We ran SevenNet-0 (machine-learned potential) on Zn3ScInSe6 in R3, rhombohedral and found that its elastic stiffness constant C44 is 13.66 GPa, its ν (Hill average) is 0.302, its aggregate compressional wave velocity V_P is 3.291 km s⁻¹, its S-wave velocity of the polycrystalline material is 1.754 km s⁻¹ and its Θ_D (elastic) is 195.2 K.

We ran r2SCAN meta-GGA on FeSbO4 in I41md (-2.4% biaxial strain in the (001) plane) and found that its calculated electronic band gap is 1.04 eV.

We ran r2SCAN meta-GGA on double perovskite strontium yttrium tantalate (at a pressure of 8 GPa) and found that its atomic volume is 13.5 Å3/atom. In the lab, Sr2YTaO6 (P21/c) at ambient pressure shows a volume of 14.04 Å³/atom (293 K, diffraction).

When ZnLuAlSe4 in I-4 is calculated with HSE06+BSE, the median optical excitation energy is 5.498 eV.

When PbMnWO6 in P312, trigonal (FM configuration) is calculated with AM05, the atomic volume is 13.4 Å3/atom.

When Mn5Ga in Cmmm, orthorhombic (biaxial ε_∥ = -0.5%, (001) plane) is calculated with r2SCAN meta-GGA (remark: doubtful), the density of states N(E) averaged over approximately E_F ± 0.2 eV is 0.838 states/eV per atom, the spin polarization near the Fermi level is 25.14 % and the largest single-site spin moment (m_max) is 3.081 μ_B.

We ran LAK on Hf3CoNi2Si3 in P3m1, trigonal (remark: doubtful: it includes the strain energy of another functional's geometry) and found that its formation energy from the elements is -0.30 eV per atom.

We ran SevenNet-l3i5 (machine-learned potential) on cubic Mn3Ga in Fm-3m (at 6 GPa) and found that its atomic volume is 11.4 Å3/atom.

When WNi5Al4 in P4/mmm is calculated with DFT (PBEsol), the density of states N(E) averaged over approximately E_F ± 0.2 eV is 0.592 states/eV per atom.

When ZrSiC2 in P3m1, trigonal (biaxial ε_∥ = +1.5%, (0001) plane) is calculated with DFT (PBEsol), the hole effective mass (harmonic mean over directions) is 0.440 m₀, the energy relative to the unstrained structure is 4.749 meV per atom and the average in-plane stress (σ_xx + σ_yy)/2 (tensile > 0) is 3.986 GPa.

When Nb2NiAl3 in R-3m, rhombohedral is calculated with r2SCAN meta-GGA, the elastic stiffness constant C33 is 333.0 GPa, the elastic stiffness constant C44 is 117.8 GPa, the ν (Hill average) is 0.214, the aggregate compressional wave velocity V_P is 7.360 km s⁻¹, the S-wave velocity of the polycrystalline material is 4.437 km s⁻¹ and the Θ_D (elastic) is 594.8 K.

When C6Al2Cl10N2S4 in P-1, triclinic (at a pressure of 1.5 GPa) is calculated with rVV10, the hole effective mass (harmonic mean over directions) is 2.868 m₀.

When Ga2B3NP4 in R3m, rhombohedral is calculated with MACE-MPA-0 (machine-learned potential) (remark: doubtful: it relaxed to a cell whose proportions differ from the given one's by over 8%), the lowest Γ-point phonon frequency excluding acoustic modes (imaginary reported as negative) is -160.1 cm-1.

When Cu3VSe2Te2 in I-4m2 is calculated with MACE-MPA-0 (machine-learned potential), the S-wave velocity of the polycrystalline material is 1.871 km s⁻¹ and the Θ_D (elastic) is 212.3 K.

We ran GW (G0W0 from PBEsol) on Ba2BiTaO6 in R-3 (at 4 GPa) and found that its strong-absorption onset (α = 10 μm⁻¹) is 4.113 eV, its optical reflectivity at a wavelength of 589 nm is 15.06 %, its refractive index at a wavelength of 589 nm is 2.268, its optical extinction coefficient at a wavelength of 589 nm is 0.000, its refractive index at a wavelength of 193 nm is 2.706 and its optical extinction coefficient at a wavelength of 193 nm is 1.354.

When La2RhCuGe4 in Amm2, orthorhombic is calculated with DFT (PBEsol), the density of states N(E) averaged over approximately E_F ± 0.2 eV is 0.399 states/eV per atom.

When MgCd2HgS4 in P3m1, trigonal is calculated with r2SCAN meta-GGA, the Θ_D (elastic) is 216.0 K.

When MnAl6 in Cmcm, orthorhombic (-1.5% [001] uniaxial strain) is calculated with r2SCAN meta-GGA, the atomic volume is 14.8 Å3/atom.

When Fe5PtPd4 in Cmmm, orthorhombic is calculated with MACE-MPA-0 (machine-learned potential) (remark: without LO-TO splitting), the ω_max(Γ) is 206 cm-1.

We ran DFT (PBEsol) on Ni3InSnS2 in R-3m and found that its atomic volume is 15.6 Å3/atom.

When CsClF6 in R-3, rhombohedral is calculated with r2SCAN meta-GGA, the calculated minimum direct energy gap is 3.627 eV.

We ran N12 on TlHF2 in R-3m, rhombohedral and found that its formation energy from the elements is -1.79 eV per atom.

When C10H22MnN4O16P4 in P-1, triclinic (at a pressure of 7.5 GPa) is calculated with rVV10, the atomic volume is 7.8 Å3/atom. Experimentally, C10H22MnN4O16P4 (P-1) at ambient pressure has a volume of 9.59 Å³/atom (291 K, diffraction).

We ran r2SCAN meta-GGA on ZrPo in P63/mmc (+1.5% uniaxial strain along [1-100], other dimensions held) and found that its density of states N(E) averaged over approximately E_F ± 0.2 eV is 0.357 states/eV per atom, its energy relative to the unstrained structure is 2.066 meV per atom and its σ (uniaxial, tension positive) is 1.635 GPa.

When Ta3V3In2 in I4mm, tetragonal is calculated with DFT (PBEsol), the density of states N(E) averaged over approximately E_F ± 0.2 eV is 0.676 states/eV per atom, the G_H is 79.49 GPa, the VRH Young's modulus is 204.0 GPa, the elastic stiffness constant C11 is 284.1 GPa, the elastic stiffness constant C12 is 94.85 GPa and the elastic stiffness constant C13 is 111.2 GPa.

We ran HSE06 hybrid DFT on Ba2NiAg3Si2 in P3m1, trigonal and found that its calculated electronic band gap is 0.00 eV.

When SnSi4C in Imm2, orthorhombic is calculated with r2SCAN meta-GGA, the atomic volume is 18.5 Å3/atom.

When GeCl2F in I4/mmm, tetragonal is calculated with GLLB-SC, the calculated electronic band gap is 2.17 eV.

When SrIr3Zn2 in P6/mmm, hexagonal is calculated with DFT (PBEsol), the lowest Γ-point phonon frequency excluding acoustic modes (imaginary reported as negative) is -62.36 cm-1.

We ran optB88-vdW+SOC on Sc3PtAu2 in P4/mmm, tetragonal (remark: doubtful) and found that its density of states N(E) averaged over approximately E_F ± 0.2 eV is 0.735 states/eV per atom.

We ran TASK on C2H7NS in Cc (at 1.5 GPa) and found that its hole effective mass (harmonic mean over directions) is 1.326 m₀.

We ran r2SCAN meta-GGA on In3Al3P5Sb in P3m1, trigonal and found that its lattice constant a is 4.081 Å, its c is 20.24 Å, its crystallographic density D_x is 3.995 g/cc, its average distance from each atom to its closest neighbor is 2.467 Å, its shortest bond length from Al to its first coordination sphere is 2.357 Å and its maximum first-shell Al–neighbour separation r_max is 2.648 Å.